Computed values

According to Tersoff (force field), ordered Si$_{0.5}$Ge$_{0.5}$ (P6$_3$mc) (-3% biaxial strain in the (0001) plane) has a volume of 20.3 Å³ per atom.
At the DFT (LDA) level, CaCuV$_4$O$_{12}$ (P$\bar{1}$) (-0.75% biaxial strain in the (001) plane) shows a largest spin moment on one atom of 0.000 μB.
At the DFT-PBE level, normal spinel Mg$_2$SnO$_4$ (at 10 GPa) shows a volume of 10.9 Å³ per atom.
At the DFT (r2SCAN) level, a sheet of MoSeTe (-1.2% biaxial strain in its plane) (remark: doubtful) shows an electron affinity of 4.24 eV.
At the PET-OMat-S (machine-learned potential) level, TaW$_3$N$_4$ (P$\bar{3}$m1) shows an elastic constant C44 of 208.2 GPa, a Poisson's ratio (Hill average) of 0.256, a longitudinal speed of sound in a polycrystal of 6.339 km/s, a transverse speed of sound in a polycrystal of 3.629 km/s and an elastic Debye temperature of 548.6 K.
At the MACE-MPA-0 (machine-learned potential) level, ordered NiGe$_{0.25}$Si$_{0.75}$ (R3) shows a bulk modulus of 174 GPa.
According to SevenNet-0 (machine-learned potential), Li$_4$Ag$_2$ZnGe (R3m) (remark: without LO-TO splitting) has a top optical phonon of 295 cm⁻¹.
Experiment gives PtSb (P63/mmc) a volume of 20.10 Å³/atom (diffraction). According to SevenNet-0 (machine-learned potential), NiAs-type PtSb has a volume of 21.3 Å³ per atom.
When unstrained Te2GeO6 (P21/c) is measured, the volume is 14.81 Å³/atom (293 K, diffraction). At the DFT-PBEsol level, Te$_2$GeO$_6$ (P2$_1$/c) (+2% uniaxial strain along [001]) shows a volume of 14.8 Å³ per atom.
At the DFT-PBE level, Ni$_3$RhAl$_4$ (Im$\bar{3}$m) shows a density of 6.390 g/cm³, a mean distance to the nearest neighbour of 2.537 Å, a lattice constant a of 5.859 Å and a mean distance from the Ni site to its 8 nearest neighbours of 2.537 Å.
Experiment gives LaHg (Pm-3m) a volume of 28.85 Å³/atom (diffraction). According to DFT-PBE, CsCl-type LaHg (Pm-3m) has a volume of 30.0 Å³ per atom.
According to DFT-PBE, La3TiAl2O9 (P4/mmm) has a volume of 11.6 Å³ per atom.
When FeP (Pnma) is measured, the ordered moment is 0.37 μB (MnP-type orthorhombic, helimagnetic, for Fe, neutron diffraction). At the DFT-PBEsol level, MnP-type FeP shows a largest spin moment on one atom of 0.580 μB.
In the lab, unstrained CaTiSiO5 (C2/c) shows a volume of 12.44 Å³/atom (diffraction). At the rigid-ion Morse (force field) level, CaTiSiO$_5$ (C2/c) (+1.5% biaxial strain in the (100) plane) shows a volume of 11.9 Å³ per atom.
Measurements on ZnSe (F-43m) find a static permittivity of 9.2 (300 K). At the PBE+D3(BJ) level, zinc-blende ZnSe (F-43m) shows a static permittivity of 10.1.
At the RPBE level, BeZnSeTe (P3m1) (+3% biaxial strain in the (0001) plane, other dimensions held) shows a hole mass (harmonic mean over directions) of 0.308 m_e.
At the PET-OMAD-S (machine-learned potential) level, β-NaFeO2-type MgSiN$_2$ shows an energy of formation of -1.31 eV per atom.
At the DFT (r2SCAN) level, Na$_3$Li$_2$NiO$_4$ (Pmn2$_1$) shows a net moment of 0.00 μB per atom.
According to RPBE, a 2D sheet of WNBr has a density of states within about 0.2 eV of the Fermi level of 0.571 states/eV per atom.
According to PET-MAD-S 1.6+D3(BJ) (machine-learned potential), ordered W$_{0.5}$Mo$_{0.5}$O$_2$ (P$\bar{6}$m2) (remark: without LO-TO splitting) has a top optical phonon of 786 cm⁻¹.
At the DFT-PBE level, NiFe (P2/m) (+0.75% shear strain between [100] and [010]) shows a mean distance to the nearest neighbour of 2.492 Å, a shortest distance from Ni to its first shell of neighbours of 2.487 Å and a longest distance from Ni to its first shell of neighbours of 2.561 Å.
At the DFT-PBEsol level, a 2D sheet of BiSbSe$_3$ (+1% biaxial strain in its plane) shows an ionization potential of 5.68 eV.
According to HSE06@PBE, an ultrathin sheet of GeBiSbTe4 has a computed smallest direct gap of 0.993 eV.
According to DFT-PBE, RbTiSSe (Pmm2) has a density of states within about 0.2 eV of the Fermi level of 0.614 states/eV per atom, a mean Fermi velocity of 1.132 10⁵ m/s, a spin polarisation near the Fermi level of 99.75 % and a largest spin moment on one atom of 0.993 μB.